Calculations on cubic BaF2(111) grown on M-GdNbO4(010) with r2SCAN+rVV10 with HSE06 band edges (remark: 4f levels left out) yield a barrier height for holes going from BaF2 to GdNbO4 of -1.93 eV and a barrier height for electrons going from GdNbO4 to BaF2 of 1.72 eV. With r2SCAN+rVV10 with HSE06 band edges, we obtain for Pbam Y4C5(010) on Fd-3m C(111) (remark: this method failed a lab check: a barrier's change between two metals on one substrate) an Ec − EF at the interface of 3.95 eV and an EF − Ev at the interface of 1.35 eV. Calculations on the Sc3P (130) surface (Cmcm, No. 63) with DFT-PBEsol yield a surface energy σ of 1.4 J m⁻². Calculations on the tetragonal GeO2(100)/SiO2(110) [I-42d] interface with r2SCAN+rVV10 yield an interfacial work of separation of 0.805 J m⁻², a shortest interatomic distance across the interface of 1.66 angstrom and an interfacial dipole energy of 0.0521 eV. With r2SCAN+rVV10, we obtain for the cubic NaCl(100)/rhombohedral NaErS2(0001) interface, lattice match 2 an interfacial work of separation of 0.358 J m⁻², a shortest interatomic distance across the interface of 2.54 angstrom and an interfacial dipole energy of 1.65 eV. With r2SCAN+rVV10 with HSE06 band edges, we obtain for Fm-3m CeO2(110) on Cc Ga2Se3(010) a barrier height for holes going from CeO2 to Ga2Se3 of -2.47 eV and a barrier height for electrons going from Ga2Se3 to CeO2 of -1.05 eV. Calculations on the monoclinic ZnV2O6(10-1)/orthorhombic Rb2ZnCl4(001) interface with r2SCAN+rVV10 yield an interfacial work of separation of 0.482 J m⁻², a shortest interatomic distance across the interface of 2.42 angstrom and an interfacial dipole energy of 1.72 eV. With DFT-r2SCAN, we obtain for calcium pyroantimonate (Imma, No. 74) a mean atomic volume of 13 Å³/atom. In the lab, Ca2Sb2O7 (Fd-3m) shows a volume of 12.27 Å³/atom (diffraction). With r2SCAN+rVV10, we obtain for Cmce Ga(100) on F-43m InAs(111)A, fit 2 (remark: this method failed a lab check: work of separation) an interfacial work of separation of 1.10 J m⁻². With DFT-r2SCAN, we obtain for MgAl2Te2O10 (P42/mnm, No. 136) a ΔEf of -2.1 eV/atom. Calculations on the rhombohedral Ti5Al2C3(0001)/tetragonal SnO(001) interface with r2SCAN+rVV10 yield a shortest interatomic distance across the interface of 2.88 angstrom and an interfacial dipole energy of 0.851 eV. Calculations on Mn4Fe10AlB4 (P-4m2) with DFT-r2SCAN yield a magnetic moment per atom of 1.8 μ_B/atom. With r2SCAN+rVV10, we obtain for the cubic CuBr(110)/tetragonal CuInSe2(110) interface an interfacial work of separation of 0.663 J m⁻², a shortest interatomic distance across the interface of 2.32 angstrom and an interfacial dipole energy of 0.00440 eV. Calculations on the A15 W(110)/orthorhombic Sr2Ta2O7(010) interface with r2SCAN+rVV10 (remark: this method failed a lab check: work of separation) yield an interfacial work of separation of 1.81 J m⁻². With DFT-r2SCAN, we obtain for LuB3 (Pmma, No. 51) a weight gain in the first step of magnesium uptake of 23.4 %. Calculations on the B3 BeTe(100)/orthorhombic SiS2(010) interface with r2SCAN+rVV10 yield an interfacial work of separation of 0.374 J m⁻², a shortest interatomic distance across the interface of 2.22 angstrom and an interfacial dipole energy of 2.27 eV. Calculations on trigonal SnS2(0001) grown on rhombohedral SbI3(0001), lattice match 2 with r2SCAN+rVV10 with HSE06 band edges yield a barrier height for holes going from SnS2 to SbI3 of -0.921 eV and a barrier height for electrons going from SbI3 to SnS2 of -0.827 eV. With r2SCAN+rVV10, we obtain for the cubic BaNbO3(100)/monoclinic CuAl(001) interface an interfacial work of separation of 2.17 J m⁻², a shortest interatomic distance across the interface of 1.98 angstrom and a ΔΦ (BaNbO3 relative to CuAl) of -2.14 eV. With r2SCAN+rVV10 with HSE06 band edges, we obtain for Fm-3m CaF2(111) on Pbam Ca2SnO4(010) a barrier height for holes going from CaF2 to Ca2SnO4 of -2.72 eV and a barrier height for electrons going from Ca2SnO4 to CaF2 of 2.30 eV. With r2SCAN+rVV10 with HSE06 band edges, we obtain for a cubic TiN(100)/trirutile MgSb2O6(001) Schottky contact (remark: this method failed a lab check: a barrier's change between two metals on one substrate) an Ec − EF at the interface of 0.0186 eV and an EF − Ev at the interface of 3.25 eV. Calculations on MnRu/ZrO2 with r2SCAN with HSE06 band edges (remark: a learned potential made the glass; doubtful) yield an EF − Ev at the interface of 3.50 eV. With r2SCAN+rVV10, we obtain for the rhombohedral Y2C(0001)/trigonal PtSe2(0001) interface an interfacial work of separation of 2.88 J m⁻², a shortest interatomic distance across the interface of 2.92 angstrom and a ΔΦ (Y2C relative to PtSe2) of -1.07 eV. With r2SCAN+rVV10 with HSE06 band edges, we obtain for tetragonal LaOCl(001) grown on tetragonal LaOF(001) a barrier height for holes going from LaOCl to LaOF of 0.0323 eV and a barrier height for electrons going from LaOF to LaOCl of -0.759 eV. With r2SCAN+rVV10 with HSE06 band edges, we obtain for rhombohedral ScBO3(10-14) grown on rhombohedral InBO3(10-14) a barrier height for holes going from ScBO3 to InBO3 of -0.260 eV and a barrier height for electrons going from InBO3 to ScBO3 of 1.30 eV. With r2SCAN+rVV10, we obtain for the hexagonal ScB2(10-11)/cubic CaS(100) interface (remark: this method failed a lab check: work of separation) an interfacial work of separation of 0.843 J m⁻². Calculations on the cubic TiN(100)/cubic SrS(100) interface, lattice match 2 with r2SCAN+rVV10 yield a shortest interatomic distance across the interface of 2.74 angstrom and an interfacial dipole energy of 0.318 eV. With r2SCAN+rVV10, we obtain for Fm-3m RbCl(100) on Fd-3m Si(111) a shortest interatomic distance across the interface of 2.22 angstrom. Calculations on Ca2PbTiO6 (P21/c, No. 14) with DFT-r2SCAN yield a magnetic moment per atom of 0.0 μ_B/atom. Calculations on the (10-12) surface of Y3P (P63/mmc) with DFT-PBEsol yield a work function φ of 3.2 eV. Calculations on monolayer Sb2Te3 on NiSi2(110) with r2SCAN+rVV10 with HSE06 band edges (remark: this method failed a lab check: a barrier's change between two contacts, against spectra) yield an Ec − EF at the interface of -0.107 eV and an EF − Ev at the interface of 0.841 eV. With a dielectric-dependent hybrid+SOC, we obtain for a CaSnO3/AgNbO3 heterostructure on NdScO3(001) a barrier height for holes going from CaSnO3 to AgNbO3 of -1.50 eV, a computed energy gap of CaSnO3 of 4.69 eV and a computed energy gap of AgNbO3 of 2.22 eV. With r2SCAN+rVV10 with HSE06 band edges, we obtain for cubic Si(110) grown on monoclinic La2Si2O7(011) a barrier height for holes going from Si to La2Si2O7 of 2.52 eV and a barrier height for electrons going from La2Si2O7 to Si of -3.31 eV.